Calculated properties

Pt4InSn7 (P-43m)
functional: GGA-PBEsol
formation energy: -0.50 eV per atom

LaGa2AlSb4 (C2/m), lattice fixed to that of InGa2AlSb4
functional: r²SCAN
nearest-neighbor distance averaged over all atoms: 2.837 Å
La-site bond length averaged over the 8 nearest neighbours: 3.187 Å

Mg2ScAl3O8 (R-3m)
functional: r²SCAN
remark: doubtful
harmonic mean of the directional hole effective masses: 1.848 m_e

AgGa (R-3m)
functional: PBEsol+SOC
volume: 16.6 Å3/atom
experimental value: AgGa (Pm-3m): volume 15.94 Å³/atom (diffraction)

L21 TiCo2Ga, (001)-plane biaxial strain: +4.5%, cell clamped out of plane
functional: r²SCAN
remark: doubtful
theoretical bandgap energy: 0.00 eV

ScRuCo2C (P4/mmm)
functional: HSE06
remark: doubtful
GH: 89.74 GPa
polycrystalline Young's modulus (Hill): 229.8 GPa
single-crystal elastic constant C11: 307.9 GPa
single-crystal elastic constant C12: 121.4 GPa
single-crystal elastic constant C13: 69.68 GPa
single-crystal elastic constant C33: 439.9 GPa

NbNi3 (Pmmn), under uniaxial strain of -2% in the [010] direction
functional: r²SCAN+rVV10
density of states within about 0.2 eV of the Fermi energy: 0.602 states/eV per atom
energy relative to the unstrained structure: 4.935 meV per atom
stress along the uniaxial loading direction (positive for tension): -6.847 GPa

MgHgZn3Te5 (R3m)
functional: HSE06
formation energy: -0.62 eV per atom

Ba6SrCa2Zn3 (Cmm2), -1.5% biaxial strain in the (001) plane
functional: PET-MAD-S 1.6 (machine-learned potential)
volume: 42.2 Å3/atom

ZnAg3 (Pm-3m)
functional: r²SCAN
a-axis length: 4.041 Å
mass density: 9.792 g/cm^3
nearest-neighbor distance averaged over all atoms: 2.857 Å

CaLuNO (Pmma)
functional: HSE06
theoretical bandgap energy: 2.48 eV

Ba3In2O6 (I4/mmm), (110) plane strained biaxially by +2%
functional: M08-SO
theoretical direct band gap: 5.058 eV

ZnIn2TiO6 (R3), under uniaxial strain of -3% in the [0001] direction
functional: GGA-PBEsol
remark: without LO-TO splitting
ω_max(Γ): 666 1/cm

HgGa4Sb4Te (R3m), under uniaxial strain of -2% in the [11-20] direction
functional: B3PW91
remark: doubtful: differences from other cells or methods may come from unequal k-meshes, smearings or other settings
theoretical bandgap energy: 0.73 eV

CoSr2I6 (C2/m)
functional: LDA
net magnetization: 0.33 μB/atom

LiAuS (Cmcm)
functional: GGA-PBEsol
volume: 18.9 Å3/atom
experimental value: LiAuS (Fddd): volume 18.69 Å³/atom (153 K, diffraction)

CaLa2SnN (P4/mmm)
functional: WC
density of states within about 0.2 eV of the Fermi energy: 0.484 states/eV per atom

SnGeSe3 (R-3)
functional: HSE06
remark: doubtful: it includes the strain energy of another functional's geometry
formation energy: -0.12 eV per atom

Ba2IrO4 (I4/mmm), (110) plane strained biaxially by -1%
functional: SG4
density of states within about 0.2 eV of the Fermi energy: 0.517 states/eV per atom
energy relative to the unstrained structure: 2.238 meV per atom
average in-plane stress (tensile positive): -2.234 GPa

Nb3V3C2N4 (P3m1)
functional: GGA-PBEsol
volume: 9.7 Å3/atom

Sr2NbO4 (I4/mmm)
functional: GGA-PBEsol
lowest q = 0 optical phonon frequency ν_opt (minus sign if imaginary): 87.96 1/cm

CuNbAl2 (P4/mmm)
functional: r²SCAN+rVV10
density of states within about 0.2 eV of the Fermi energy: 0.258 states/eV per atom
average band velocity magnitude at EF: 6.078 10⁵ m/s
directionally averaged bare plasma frequency: 4.784 eV
ωp (basal plane): 4.756 eV
c-axis Drude plasma frequency: 4.840 eV
directionally averaged resistivity–mean free path product: 17.03 10⁻¹⁶ Ω m²

Y4AsP2Se (P2/m)
functional: r²SCAN
lowest q = 0 optical phonon frequency ν_opt (minus sign if imaginary): 104.4 1/cm

Sc2CuAgSn2S6 (Cm), -1% uniaxial strain along [100]
functional: GGA-PBEsol
energy relative to the unstrained structure: 0.245 meV per atom
stress along the uniaxial loading direction (positive for tension): -0.379 GPa

Mg5Zn (P-62m)
functional: r²SCAN
ρλ product along [001]: 10.08 10⁻¹⁶ Ω m²

RbNaTl2BrCl3 (Pm)
functional: PET-OMAD-S (machine-learned potential)
volume: 31.4 Å3/atom

ordered InTe0.25Se0.5S0.25 (Cm)
functional: PET-MAD-S 1.6+D3(BJ) (machine-learned potential)
lowest q = 0 optical phonon frequency ν_opt (minus sign if imaginary): 36.80 1/cm

WPtAg (P4/nmm), (001) plane strained biaxially by +1.2%
functional: r²SCAN
lattice strain perpendicular to the (001) planes: -1.171 %

Cu2FeBr4 (I-42m)
functional: GGA-PBEsol
volume: 24.3 Å3/atom

Sn2OFBr (Cmme), +3.6% [010]/[001] shear strain
functional: r²SCAN
static k value: 40.5

ordered Sr3As1.5P0.5 (Cm)
functional: PET-MAD-S 1.6 (machine-learned potential)
remark: doubtful: it relaxed to a cell whose proportions differ from the given one's by over 8%
transverse sound velocity vt of the polycrystalline aggregate: 1.699 km/s
Debye temperature (elastic): 176.0 K

Mo2CGe (R3m)
functional: MS-B86bl
density of states within about 0.2 eV of the Fermi energy: 0.568 states/eV per atom
average band velocity magnitude at EF: 4.611 10⁵ m/s